First-principles data

PBE run on cubic Al2CoO4 [Fd-3m], +2.4% biaxial strain in the (001) plane finished: total magnetic moment per atom = 0.00 μB/atom
PBE run on monoclinic VSnSe4 [Pc] finished: total magnetic moment per atom = 0.17 μB/atom
PBEsol run on cubic CoMnSe [F-43m], on the lattice of MnCoTe finished: total magnetic moment per atom = 1.33 μB/atom
PBEsol run on CrFeO3 [R3c], +2% biaxial strain in the (0001) plane finished: total magnetic moment per atom = 0.00 μB/atom
PBE+U run on Fe2CoMo3O12 [Cmm2] finished: total magnetic moment per atom = 0.17 μB/atom
WC run on orthorhombic VWO4 [Cmmm], -2.4% uniaxial strain along [100] finished: total magnetic moment per atom = 0.33 μB/atom
vdW-DF2 run on RhCoPtAl3 [P4mm] finished: total magnetic moment per atom = 0.13 μB/atom
PBEsol run on orthorhombic Fe3C [Pnma], +1.5% biaxial strain in the (100) plane finished: total magnetic moment per atom = 1.32 μB/atom [experimental value: unstrained Fe3C (cementite, Pnma): saturation moment per atom 1.2 μB (291 K, average per Fe atom at 18 C)]
r2SCAN run on monoclinic Mn2Li7KO6 [C2/m] finished: total magnetic moment per atom = 0.00 μB/atom
PBEsol run on orthorhombic Ni4Co2PtMn [Pmm2], on the lattice of MnFeCo2Ni4 (remark: doubtful) finished: total magnetic moment per atom = 0.75 μB/atom
PBEsol run on cubic Mn2Y2O7 [Fd-3m], -1.5% biaxial strain in the (001) plane finished: total magnetic moment per atom = 0.55 μB/atom [experimental value: unstrained Mn2Y2O7 (Fd-3m): saturation moment per atom 0.4818 μB (powder, 5 K, magnetization versus field)]
SCAN run on tetragonal MnTiSr2O6 [P4/mmm], -1.6% biaxial strain in the (001) plane (remark: not the ground state) finished: total magnetic moment per atom = 0.30 μB/atom
PBE+U run on monoclinic VNaOF3 [C2/m] finished: total magnetic moment per atom = 0.17 μB/atom
r2SCAN run on orthorhombic Ga2Cr3Ta3 [Pmm2] (remark: doubtful) finished: total magnetic moment per atom = 0.04 μB/atom
PBEsol run on rhombohedral Fe3CrO6 [R3], +2% biaxial strain in the (0001) plane, other dimensions held finished: total magnetic moment per atom = 0.20 μB/atom
PBE run on MnFe2Pd3Ni6 [Pmm2] finished: total magnetic moment per atom = 1.18 μB/atom
PBE run on MnGeN2 [P3m1], -1% biaxial strain in the (0001) plane (remark: not the ground state; doubtful) finished: total magnetic moment per atom = 0.57 μB/atom
PBE+U run on cubic Pd3Mn4YO12 [Im-3] finished: total magnetic moment per atom = 0.65 μB/atom
PBE+U run on Eu2CdAs2 [Cmc21] finished: total magnetic moment per atom = 2.80 μB/atom
LDA run on calcite-type NiCO3 finished: total magnetic moment per atom = 0.00 μB/atom
PBE run on orthorhombic Ti4Mn2Si2Ge3 [Ibam] finished: total magnetic moment per atom = 0.00 μB/atom
LDA run on BaMn2As2 [I4/mmm], +1% biaxial strain in the (001) plane finished: total magnetic moment per atom = 0.00 μB/atom
PBEsol run on tetragonal Ni5PtMn2 [P4/mmm], -3% uniaxial strain along [100], other dimensions held finished: total magnetic moment per atom = 1.12 μB/atom
PBE run on Co3Ni3Cd2N2 [Pmmm], +4.5% uniaxial strain along [100] finished: total magnetic moment per atom = 0.38 μB/atom